Simulation summary

When YSi2 (P6/mmm) is measured, the volume is 17.53 Å³/atom (diffraction).
Task: estimate the MACE-MPA-0 (machine-learned potential) result for YSi₂ (yttrium silicide) [Cmcm].
Answer: mean atomic volume 19.8 A^3/atom

Task: estimate the HSE12 result for MnBAsO [Pmc21] (at 3 GPa).
Answer: theoretical band gap Eg 0.00 eV

Q: What does HSEsol give for Co4Ga3Al [R-3m]?
A: The theoretical band gap Eg is 0.00 eV.

Q: What does PET-MAD-S 1.6 (machine-learned potential) give for Rh4Zn3As [I4/mmm]?
A: The mean atomic volume is 13.5 A^3/atom.

Task: estimate the DFT (PBEsol) result for the Lu-Ru compound LuRu [Pm3̄m] (in the unit cell of ScRu).
Answer: K0 223 GPa

Task: estimate the rev-vdW-DF2 result for CuPtI₆ (copper platinum iodide) [C2/m].
Answer: mean density of states in a window of roughly ±0.2 eV centred on EF 0.628 states/eV per atom

Task: estimate the DFT (PBEsol) result for Zr₂Nb₂Si₃ (zirconium niobium silicide) [C2/m].
Answer: lowest zone-center optical phonon frequency (negative if imaginary) 133.1 1/cm

Q: What does HSE06+D3(BJ) give for ZrSn₃Te₈ (zirconium tin telluride) [Cm]?
A: The theoretical band gap Eg is 0.00 eV.

Q: What does DFT (r2SCAN) give for the Fe-Sn compound Fe₈Sn [I4/mmm] (remark: doubtful: it includes the strain energy of another functional's geometry)?
A: The formation energy per atom is 0.15 eV per atom.

Task: estimate the DFT (PBEsol) result for RuTiSrBaO₆ [F4̄3m].
Answer: mean atomic volume 12.2 A^3/atom

Task: estimate the DFT (PBEsol) result for SnAg₄Pd₂Mg₈Si [C2/m].
Answer: mean atomic volume 17.7 A^3/atom

Q: What does DFT (r2SCAN) give for Ba₂ZnP₂ (barium zinc phosphide) [Cmc2₁]?
A: The directional harmonic mean hole mass ⟨1/mh*⟩⁻¹ is 0.356 mₑ.

Q: What does DFT (r2SCAN) give for La2Zn3Cd5 [C2]?
A: The formation energy per atom is -0.29 eV per atom.

Q: What does mBEEF give for Cr4ZrSe8 [P-3m1] (on the lattice of Cr4TiSe8)?
A: The net magnetic moment μ is 0.89 μB per atom.

Task: estimate the rev-vdW-DF2 result for ZrSn₃Se₈ (zirconium tin selenide) [P3̄m1] (applied [112̄0]–[0001] shear of +3.38%).
Answer: theoretical band gap Eg 0.00 eV

Q: What does hybrid DFT (HSE06) give for CaCu₆As₂ (calcium copper arsenide) [P4/mmm]?
A: The theoretical band gap Eg is 0.00 eV.

Q: What does hybrid DFT (HSE06) give for the Ti-V-Mo compound TiV₄Mo [Cmmm]?
A: The formation energy per atom is -0.03 eV per atom.

Q: What does hybrid DFT (HSE06) give for the Y-Ir-Co compound Y₂IrCo₃ [R3̄m]?
A: The theoretical band gap Eg is 0.00 eV.

Task: estimate the DFT (r2SCAN) result for AgC₂N₃ [Pnma] (+3% (001) biaxial strain).
Answer: maximum first-shell bond length around silver 2.077 angstrom and lattice strain perpendicular to the (001) planes -3.195 %

Q: What does DFT (PBEsol) give for Cs₂NaInBr₆ (cesium sodium indium bromide) [Fm3̄m]?
A: The K0 is 18 GPa.

Task: estimate the DFT (PBEsol) result for the Ta-Ir compound Ta₇Ir [Im3̄m].
Answer: lowest zone-center optical phonon frequency (negative if imaginary) 83.27 1/cm

Task: estimate the hybrid DFT (HSE06) result for Cs₃VO₄ (cesium vanadium oxide) [Imm2].
Answer: mean atomic volume 24.5 A^3/atom

When Ca2SnO4 (Pbam) is measured, the band gap is 5.05 eV.
Task: estimate the WC result for Ca₂SnO₄ (calcium tin oxide) [I4/mmm].
Answer: theoretical band gap Eg 2.77 eV

Task: estimate the DFT (PBEsol) result for Hg₂SeTe [P4̄m2] (P4̄m2 atomic arrangement with 67% mixed pairs).
Answer: relative energy vs. the P4̄m2 ordering with 33% heteroatomic pairs 2.892 meV per atom